DFT (PBEsol) run on cuprite (copper(I) oxide), at 4 GPa finished: lowest zone-center optical phonon frequency (negative if imaginary) = 60.62 cm-1
DFT (PBEsol) run on tetragonal CdZnTe2 (space group P-4m2) finished: second-order elastic constant C33 = 62.49 GPa, second-order elastic constant C44 = 24.36 GPa, VRH Poisson's ratio = 0.328, aggregate compressional wave velocity V_P = 3.484 km s⁻¹, aggregate shear-wave velocity V_S = 1.763 km s⁻¹, elastic-constant Debye temperature T_D = 187.3 K
DFT-LDA run on hexagonal Nb3ZrN4 (space group P-6m2) (remark: doubtful: it includes the strain energy of another functional's geometry) finished: enthalpy of formation = -1.91 eV per atom
DFT-LDA run on tetragonal Ta3Ru2Al (space group P4/mmm) finished: calculated bandgap = 0.00 eV
DFT (PBEsol) run on rock-salt hafnium nitride, +3% uniaxial strain along [001], other dimensions held finished: mean nearest-neighbor separation = 2.251 Å, d_min(N–first shell) = 2.251 Å, maximum first-shell bond length around nitrogen = 2.318 Å
PBE+D3 run on cubic magnesium oxide (MgO) (space group Fm-3m), +1.6% uniaxial strain along [001] finished: calculated bandgap = 4.67 eV [experiment: unstrained MgO (Fm-3m): band gap 7.7 eV (direct, optical)]
DFT (PBEsol) run on rock-salt YN (space group Fm-3m) finished: cell volume per atom = 14.3 Å³/atom [experiment: volume 14.65 Å³/atom (diffraction)]
HSE06@PBE run on trigonal magnesium germanium nitride (MgGeN2) (space group P3m1), +0.75% biaxial strain in the (0001) plane finished: calculated bandgap = 1.36 eV [experiment: MgGeN2 (Pna21): band gap 4.28 eV (film, optical transmittance)]
DFT (PBEsol) run on cubic HgGa2 (space group Fm-3m) (remark: doubtful) finished: average Fermi velocity = 11.36 10⁵ m/s
DFT (PBEsol) run on trigonal Pt2In3 (space group P-3m1) finished: out-of-plane (c-axis) ρλ product = 28.03 10⁻¹⁶ Ω m²
DFT (PBEsol) run on rhombohedral sodium lanthanum sulfide (NaLaS2) (space group R-3m) finished: second-order elastic constant C33 = 49.95 GPa, second-order elastic constant C44 = 21.00 GPa, VRH Poisson's ratio = 0.252, aggregate compressional wave velocity V_P = 4.439 km s⁻¹, aggregate shear-wave velocity V_S = 2.556 km s⁻¹, elastic-constant Debye temperature T_D = 289.9 K
DFT (PBEsol) run on rock-salt LiBr (space group Fm-3m) finished: VRH Poisson's ratio = 0.230, aggregate compressional wave velocity V_P = 3.869 km s⁻¹, aggregate shear-wave velocity V_S = 2.292 km s⁻¹, elastic-constant Debye temperature T_D = 279.5 K [experiment: Poisson's ratio 0.259 (rock salt, 300 K, Hill average of single-crystal elastic constants, ultrasonic pulse), longitudinal speed of sound 3.624 km/s (rock salt, 295 K, Hill average of single-crystal elastic constants, ultrasonic pulse), transverse speed of sound 2.072 km/s (isotropic speed), Debye temperature 245 K]
DFT (PBE) run on rock-salt BaS (space group Fm-3m) finished: cell volume per atom = 33.5 Å³/atom [experiment: volume 32.58 Å³/atom (diffraction)]
DFT (PBEsol) run on half-Heusler MgCuSb (remark: without LO-TO splitting) finished: ω_max(Γ) = 217 cm-1
DFT-LDA run on L12 trinickel silicide, +1.6% uniaxial strain along [111] finished: cell volume per atom = 10.1 Å³/atom
PET-OMAD-S+D3(BJ) (machine-learned potential) run on trigonal CaMg2Sb2 (space group P-3m1), +0.5% biaxial strain in the (0001) plane finished: cell volume per atom = 26.5 Å³/atom [experiment: unstrained CaMg2Sb2 (P-3m1): volume 28.51 Å³/atom (diffraction)]